First-principles data

With r2SCAN, we obtain for CsB3C2N2 [P-6] a theoretical E_gap of 1.21 eV. Calculations on Ga2Os3As5 [I-43m] with G0W0 with spin-orbit coupling yield a theoretical E_gap of 0.57 eV. With DD-r2SCANH, we obtain for MgCaS2 [R-3m] a theoretical E_gap of 4.51 eV. Measurements on AlCuCl4 (P-42c) find an optical gap of 4.3 eV (powder, diffuse reflectance edge). With HSE06, we obtain for AlCuCl4 [P-42c] a theoretical E_gap of 4.56 eV. Calculations on AcLuS3 [Pnma] with HSE06 yield a theoretical E_gap of 1.50 eV. With G0W0 with spin-orbit coupling, we obtain for Ga2Ge2AsTe [R3m] a theoretical E_gap of 0.75 eV. Calculations on ZnBeS2 [I-42d] with HSE06 yield a theoretical E_gap of 4.15 eV. With HSE06, we obtain for AgK2 [P63/mmc] a theoretical E_gap of 0.00 eV. Calculations on thortveitite-type Y2Si2O7 with HSE06 yield a theoretical E_gap of 6.62 eV. With LDA, we obtain for La2Pt6Si [R-3m] a theoretical E_gap of 0.00 eV. Calculations on ZrGa2Se2S2 [R3m] with HSE06 yield a theoretical E_gap of 1.08 eV. Calculations on AuCu11Sr3RbO16 [Imm2] with HSE06 yield a theoretical E_gap of 1.45 eV. In experiments on Al0.8In0.2N (alloy, P63mc), the band gap is 4.44 eV (film, in the basal plane, 300 K, spectroscopic ellipsometry). Calculations on InAl4N5 [Pna21] with HSE06 yield a theoretical E_gap of 4.22 eV. Calculations on TiLi3NaTeSe3 [Pnma] with evGW0 yield a theoretical E_gap of 3.89 eV. Measurements on Ag3AsO4 (P-43n) find a band gap of 1.6 eV (powder). Calculations on Ag3AsO4 [I-42m] with r2SCAN yield a theoretical E_gap of 0.11 eV. Calculations on Zr2ON2 [C2/m] with DD-r2SCANH with spin-orbit coupling yield a theoretical E_gap of 3.05 eV. With HSE06, we obtain for K2PtAs2 [Cmcm] a theoretical E_gap of 0.87 eV. Calculations on PbSrF4 [P4/mmm] with G0W0 with spin-orbit coupling yield a theoretical E_gap of 6.78 eV. With HSE06, we obtain for BiNa3Se4 [I-43m] a theoretical E_gap of 0.76 eV. Calculations on Lu16W7ReO47N [P1] with r2SCANh yield a theoretical E_gap of 2.40 eV. Calculations on Mg5Tl2In12Si5Sb2As2P20 [C2] with G0W0 with spin-orbit coupling yield a theoretical E_gap of 1.20 eV. Calculations on W3Ti2N5 [Cm] with r2SCANh yield a theoretical E_gap of 0.00 eV. With HSE06, we obtain for In2BeS4 [Pc] a theoretical E_gap of 2.88 eV. Calculations on Hf2Sc2O7 [C2221] with HSE06 yield a theoretical E_gap of 4.96 eV.